Simulation summary

GFN1-xTB (tight binding) run on PdCo3Si4 [#146] finished: atomic volume = 12.3 Å3/atom
AM05 run on AlB2-type CrB2 [P6/mmm], at 8 GPa (remark: doubtful) finished: atomic volume = 7.1 Å3/atom [experimental value: CrB2 (P6/mmm) at ambient pressure: volume 7.82 Å³/atom (diffraction)]